compound	symmetry	system	functional	remark	result	experimental value
scheelite-type KRuO₄	-	-	r2SCAN	-	density of states within about 0.4 eV of the Fermi energy 0.406 states/eV per atom; spin polarization around the Fermi energy 83.15 %; highest spin magnetic moment among all atomic sites 0.445 μB	ordered moment = 0.57 μB (for Ru, 3.5 K, neutron powder diffraction)
monoclinic Ir1 O6 Sr3	P2₁/c, #14	neutral oxygen vacancy (V_O) (site 1 of 3), supercell of 40 atoms	r2SCAN+D3(BJ)-ATM	not the ground state	calculated energy separation between the highest filled and lowest empty states 0.000 eV	-
tetragonal Bi1 O2 Y2	I4/mmm, #139	yttrium-site erbium (Er_Y), substituted fraction x = 1/10	r2SCAN	-	density of states within about 0.4 eV of the Fermi energy 0.226 states/eV per atom; spin polarization around the Fermi energy -47.62 %; total magnetic moment per cell 2.75 μB; highest spin magnetic moment among all atomic sites 2.686 μB	-
tetragonal C3 N1 Nb4 Ru4	I4mm, #107	-	r2SCAN	-	ΔHf -0.46 eV atom⁻¹	-
triclinic N1 Sc1 Zr4	P1̄, #2	-	MS1	-	density of states within about 0.4 eV of the Fermi energy 0.895 states/eV per atom	-
Ca2Mg5Y	I4/mmm	(100) surface, 10.7 Å film	r2SCAN+D3(BJ)-ATM	-	density of states within about 0.2 eV of the Fermi energy 0.702 states/eV per atom	-
tetragonal Co1 Rh1	I4₁/amd, #141	(110)-oriented surface, t_film = 5.1 Å	HSE06	doubtful: it includes the strain energy of another functional's geometry	surface formation energy 1.95 J/m2	-
tetragonal N1 Pt1 Sc1 Ti2	I4/mcm, #140	(100)-oriented surface, t_film = 8.5 Å	GAM	-	work function 3.09 eV	-
hexagonal P1 Sb1 Ti2	P6₃/mmc, #194	antimony-site germanium (Ge_Sb), substituted fraction x = 1/8	r2SCAN	-	cell length a 3.626 Å; unit-cell edge length c 12.52 Å; average of the 6 shortest interatomic distances from the doping site 2.715 Å; lattice volume change on a per-atom basis -1.093 %	-
trigonal Hf1 N4 Nb2 V1	P3m1, #156	-	LAK	-	density of states within about 0.4 eV of the Fermi energy 0.298 states/eV per atom	-
tetragonal I1 O4 Tl1	I4₁/a, #88	(001)-oriented surface, t_film = 12.6 Å	HSE06	-	average nearest-neighbour interatomic distance 1.959 Å; film thickness measured between the outermost atomic centers 11.59 Å; shortest interatomic distance 1.761 Å	-
AgAuTe	C2/m	-	PBEsol	-	volume 23.1 Å³ per atom	-